Calculated properties

crystal, space group, system, measured, functional, remark, result
ordered PbS0.5Se0.25Te0.25, No. 160, "R3m-type order, 10% pairs of dissimilar atoms", -, DFT (PBEsol), -, volume 28 Å³/atom
C1 Nb1, No. 71, -, "C1 Nb1 (NaCl type, Fm-3m): Debye temperature = 761 K (calorimetric)", DFT (PBEsol), doubtful: the cell isn't fully relaxed, elastic-constant Debye temperature T_D 764.4 K
Hg1 I2 Mn1, No. 12, -, -, HSE06 hybrid DFT, -, largest atomic spin magnetic moment 4.500 μB
Fe1 O6 Ru1 Sr1, No. 149, -, -, DFT (PBEsol), doubtful, magnetic moment 0.0 μ_B/atom
C1 N2 Nb2 W2, No. 5, Imm2 ordering, -, r2SCAN meta-GGA, -, calculated band gap E_g 0.0 eV
O5 Ta2, No. 12, +2.4% uniaxial deformation along [001], unstrained O5 Ta2 (phase not stated): band gap = 3.9 eV, r2SCAN meta-GGA, doubtful: it relaxed to a cell whose proportions differ from the given one's by over 8%, calculated band gap E_g 3.6 eV
Ge1 Pd1 Pt1 Si1, No. 6, -, -, AM05, -, DOS within ~0.2 eV of E_F 0.261 states/eV per atom
Ge3 Sc2, No. 71, -, -, r2SCAN meta-GGA, -, cell parameter a 3.843 Å; lattice constant b 6.286 Å; c-axis length 7.829 Å; density 5.405 g/cm3; average nearest-neighbor distance ⟨d_NN⟩ 2.681 Å
Fe3 Ge2, No. 166, parallel spins, -, TASK, -, DOS within ~0.2 eV of E_F 0.459 states/eV per atom; spin polarisation of the electronic states near the Fermi level -21.30 %; largest atomic spin magnetic moment 2.472 μB
Au5 Mn1, No. 59, +2.4% (100) biaxial strain, -, DFT-LDA, -, DOS within ~0.4 eV of E_F 0.393 states/eV per atom; spin polarisation of the electronic states near the Fermi level -27.18 %; largest atomic spin magnetic moment 3.816 μB
F1 Na1 O2 Se1, No. 11, -, -, r2SCAN meta-GGA, -, volume 15 Å³/atom
Nb1 Pt4 Se8 Te2, No. 156, -, -, r²SCAN+D3(BJ), without LO-TO splitting, highest phonon wavenumber at q = 0 (without LO–TO splitting) 260 1/cm
Ag2 Mn2 Ni1 O6, No. 146, under 4 GPa pressure, -, HSE06 hybrid DFT, -, calculated band gap E_g 2.9 eV
C2 Cr1 Mo2 N2 V1, No. 164, in the TiCrMo2C2N2 lattice, -, DFT (PBEsol), -, DOS within ~0.4 eV of E_F 0.413 states/eV per atom
CsRb2PO4, I-42m, -, -, HSEsol, -, calculated band gap E_g 5.1 eV
Ba2 O7 Sn2 Sr1, No. 139, -, -, SevenNet-l3i5 (machine-learned potential), without LO-TO splitting, highest phonon wavenumber at q = 0 (without LO–TO splitting) 690 1/cm
Cd1 Cr1 I6 Tl1, No. 149, -, -, DFT-LDA, -, conduction-band effective mass 0.64 m0
Sr4Rh3P, Pmm2, -, -, HSE06 hybrid DFT, -, heat of formation -0.6 eV/atom
MnPt7, Cmmm, "+1.5% biaxial strain in the (001) plane, other dimensions held", -, SevenNet-l3i5 (machine-learned potential), -, strain energy 10.27 meV per atom; ⟨σ_∥⟩ (tension positive) 6.842 GPa
A15 V3Sn, -, -2.4% uniaxial deformation along [111], unstrained V3Sn (Pm-3n): a = 4.96 Å (X-ray diffraction), r2SCAN meta-GGA, -, cell parameter a 4.933 Å; density 7.519 g/cm3; average nearest-neighbor distance ⟨d_NN⟩ 2.540 Å; distance from vanadium to the closest atom in its first coordination shell 2.468 Å; largest V–ligand distance in the first coordination shell 3.132 Å; mean transverse strain ε_trans 1.109 %
Al2 C1 F2, No. 166, -, -, r²SCAN+rVV10, -, calculated lowest direct band-gap energy E_dir 1.367 eV
Pb4 S2 Se3 Zn1, No. 119, in the ZnHg4S2Se3 lattice, -, r2SCAN meta-GGA, -, average nearest-neighbor distance ⟨d_NN⟩ 2.559 Å; mean distance d_avg of the 4 nearest atoms from the Pb site 2.709 Å
Co1 Mo1 W2, No. 166, -, -, MACE-MPA-0 (machine-learned potential), -, lowest Γ-point phonon frequency excluding acoustic modes (imaginary reported as negative) -53.50 1/cm
Bi3 Ca7 O2, No. 139, +0.8% (001) biaxial strain, -, HSE06 hybrid DFT, -, volume 26 Å³/atom